With DFT (r2SCAN), we obtain for CdSnSi$_2$O$_6$ (space group C2/c) a computed E$_g$^dir of 3.526 eV. Calculations on AlGa$_3$In$_4$N$_8$ (space group Pm) (+3% shear, axes [001] and [010]) with PBE0@PBE yield a computed E$_g$^dir of 2.029 eV. With r2SCAN+rVV10, we obtain for cubic barium metatitanate (space group Pm$\bar{3}$m) (Pmmm initial structure) a computed E$_g$^dir of 2.309 eV. When it is measured, the band gap is 3.41 eV (thermal gap from high-temperature equilibrium conductivity (above 600 C), conductivity minimum vs PO2). Calculations on CdZn$_4$MgSe$_6$ (space group C2) with PBE0@PBE yield a computed E$_g$^dir of 3.027 eV. With GW (G0W0 from PBEsol), we obtain for cubic BaZrO3 (space group Pm-3m) (-1.5% biaxial strain in the (001) plane) a computed E$_g$^dir of 4.925 eV. Experimentally, unstrained BaZrO3 (cubic perovskite, Pm-3m) has a smallest direct gap of 5.3 eV (Γ-Γ). Calculations on SrBi2SnO6 (space group R32) with hybrid DFT (HSE06) yield a computed E$_g$^dir of 1.576 eV. Calculations on BaSr2Ti2SnO9 (space group P3m1) with DFT (PBE) yield a computed E$_g$^dir of 2.552 eV. Calculations on zinc-blende CdS (space group F-43m) (-3% uniaxial strain along [001]) with B3LYP yield a computed E$_g$^dir of 2.305 eV. Experimentally, unstrained CdS (cubic, F-43m) has a band gap of 2.5 eV (298 K). Calculations on HgCd$_4$Se$_5$ (space group Imm2) with HSE06@PBE yield a computed E$_g$^dir of 1.031 eV. Calculations on SnCO4 (space group I-4) (+1.2% biaxial strain in the (001) plane) with DFT (PBE) yield a computed E$_g$^dir of 3.196 eV. Calculations on In2AsP (space group P-4m2) with GW (G0W0 from PBE) yield a computed E$_g$^dir of 0.596 eV. Calculations on AlGa$_2$Sb$_3$ (space group Pm) (uniaxial strain ε = -1% along [001]) with DFT (LDA) yield a computed E$_g$^dir of 0.181 eV. Calculations on hafnium(IV) silicate (space group P2$_1$) ((001)-plane biaxial strain: -2%) with B3LYP+D3(BJ) yield a computed E$_g$^dir of 6.590 eV. Calculations on 8H-zinc monosulfide ((0001)-plane biaxial strain: -2%) with DFT (LDA) yield a computed E$_g$^dir of 2.417 eV. Measurements on unstrained ZnS (8H, P63mc) find a band gap of 3.83 eV. With DFT (r2SCAN), we obtain for B$_3$P$_2$As (space group Cm) a computed E$_g$^dir of 1.540 eV. Calculations on AlGaSc$_2$O$_6$ (space group P$\bar{6}$m2) (at a pressure of 16 GPa) with GW (G0W0 from PBE) yield a computed E$_g$^dir of 6.126 eV. With mBJ, we obtain for TiO2-II (space group Pbcn) (+3% biaxial strain in the (010) plane, other dimensions held) a computed E$_g$^dir of 3.081 eV. Experimentally, unstrained TiO2 (anatase, I41/amd) has a smallest direct gap of 3.5 eV. With HSE06@PBE, we obtain for Cd$_2$SSe (space group P$\bar{4}$m2) ((001)-plane biaxial strain: -1.2%) a computed E$_g$^dir of 1.505 eV. With GW (G0W0 from PBE), we obtain for α-sodium azide (at a pressure of 1.5 GPa) a computed E$_g$^dir of 8.189 eV. With AM05, we obtain for wurtzite GaP (space group P63mc) a computed E$_g$^dir of 1.311 eV. In experiments on GaP (wurtzite, P63mc), the band gap is 2.13 eV (nanostructure, 4 K). With mBJ, we obtain for Ge$_2$ZrTiO$_8$ (space group P2) (biaxially strained by +1.5% in the (001) plane, cell otherwise fixed) a computed E$_g$^dir of 3.799 eV. With GW (G0W0 from PBE), we obtain for Al$_2$InGaO$_6$ (space group P$\bar{3}$m1) a computed E$_g$^dir of 4.705 eV. Calculations on aluminum orthotantalate (space group C2/m) (biaxially strained by +1.5% in the (001) plane, cell otherwise fixed) with DFT (PBE) yield a computed E$_g$^dir of 4.325 eV. With HSE06@PBE, we obtain for a 2D sheet of stannic sulfide (+1.5% in-plane biaxial strain) a computed E$_g$^dir of 2.681 eV. With HSE06@PBE, we obtain for HfZrBa$_2$O$_6$ (space group Fm$\bar{3}$m) a computed E$_g$^dir of 5.127 eV. With HSE06+D4, we obtain for Ga$_4$P$_3$Sb (space group R3m) a computed E$_g$^dir of 0.497 eV. Calculations on Al$_3$GaSb$_4$ (space group P$\bar{4}$m2) with GLLB-SC yield a computed E$_g$^dir of 1.558 eV. With HSE06+D3(BJ), we obtain for elpasolite caesium lithium yttrium chloride a computed E$_g$^dir of 6.376 eV. As measured, it has a band gap of 7.5 eV (estimate from optical spectroscopy). Calculations on GeSi$_5$N$_8$ (space group Pm) (uniaxial strain ε = +0.8% along [100]) with HSE06@PBE yield a computed E$_g$^dir of 5.602 eV. With HSE06@PBE, we obtain for rutile tin(IV) oxide ((001)-plane biaxial strain: +1%) a computed E$_g$^dir of 2.648 eV. Experiment gives unstrained SnO2 (rutile, P42/mnm) a band gap of 3.7 eV (0 K). With hybrid DFT (HSE06), we obtain for ScB$_5$N$_6$ (space group R32) a computed E$_g$^dir of 3.827 eV. With HSE06@PBE, we obtain for PbMgSSe (space group R3m) ((11$\bar{2}$0)-plane biaxial strain: -2.4%) a computed E$_g$^dir of 1.537 eV.